- Ag8S (Immm), started as Imm2: MACE-MPA-0 (machine-learned potential) ΔE_f 0.15 eV atom⁻¹
- orthorhombic SnZrSe₄ (Cmmm, #65): DFT (LDA) ΔE_f -0.68 eV atom⁻¹
- hexagonal Ga₂Ce (P6/mmm, #191): DFT (PBEsol) ΔE_f -0.58 eV atom⁻¹; vs measured: formation enthalpy -213.3 kJ/mol (high-temperature direct synthesis calorimetry)
- CoPt2Ni (Pmmm): revTPSS (remark: doubtful: it includes the strain energy of another functional's geometry) ΔE_f -0.08 eV atom⁻¹
- Nd2Fe15Si2 (R-3m): DFT (PBE) ΔE_f -0.03 eV atom⁻¹
- orthorhombic MgHg₂Se₂Te (Immm, #71): DFT (PBEsol) ΔE_f -0.37 eV atom⁻¹
- perovskite NaSbO₃, started as Pna21: DFT (PBEsol) ΔE_f -1.57 eV atom⁻¹
- monoclinic Mn₃InAuO₈ (Cm, #8): DFT (PBE) (remark: doubtful: it includes the strain energy of another functional's geometry) ΔE_f -1.35 eV atom⁻¹
- hexagonal Sn₃Sc₅ (P6₃/mcm, #193): DFT (PBEsol) ΔE_f -0.76 eV atom⁻¹
- SnSiO4 (C2): SevenNet-0 (machine-learned potential) ΔE_f -2.08 eV atom⁻¹
- orthorhombic Sn₂PbBaO₆ (Amm2, #38): DFT (PBEsol) (remark: doubtful: it includes the strain energy of another functional's geometry) ΔE_f -1.86 eV atom⁻¹
- In4P3Cl3 (Cm): DFT (PBEsol) ΔE_f -0.49 eV atom⁻¹
- rhombohedral SnPbSc₂O₆ (R3̄, #148): DFT (PBE) ΔE_f -2.37 eV atom⁻¹
- rhombohedral Sr₂NCl (R3̄m, #166): DFT (PBE) ΔE_f -1.44 eV atom⁻¹
- hexagonal SnSSe (P6₃mc, #186): DFT (LDA) ΔE_f -0.20 eV atom⁻¹
- orthorhombic NiFe₂Pt₃ (Pmm2, #25): DFT (r2SCAN) (remark: doubtful: it includes the strain energy of another functional's geometry) ΔE_f -0.25 eV atom⁻¹
- tetragonal MoSiC₂ (P4̄m2, #115): DFT (PBE) ΔE_f 0.40 eV atom⁻¹
- orthorhombic NbPb₂ScO₆ (Pmm2, #25): TPSS ΔE_f -2.34 eV atom⁻¹
- orthorhombic Al₆TaTi (Cmmm, #65): LAK (remark: doubtful: it includes the strain energy of another functional's geometry) ΔE_f -0.40 eV atom⁻¹
- tetragonal BeTe₃ (P4̄2₁m, #113): PET-OMat-S (machine-learned potential) (remark: doubtful: it relaxed to a cell whose proportions differ from the given one's by over 8%) ΔE_f 0.21 eV atom⁻¹
- hexagonal Ga₂InN₃ (P6₃mc, #186): revPBE (remark: doubtful: it includes the strain energy of another functional's geometry) ΔE_f -0.03 eV atom⁻¹
- rhombohedral NbScSe₃ (R3̄, #148): PET-OMAD-S (machine-learned potential) ΔE_f -1.22 eV atom⁻¹
- HfZr2TiO8 (Amm2): DFT (PBE) ΔE_f -3.29 eV atom⁻¹
- tetragonal AlLaLu₂O₆ (I4/m, #87): revPBE (remark: doubtful: it includes the strain energy of another functional's geometry) ΔE_f -2.73 eV atom⁻¹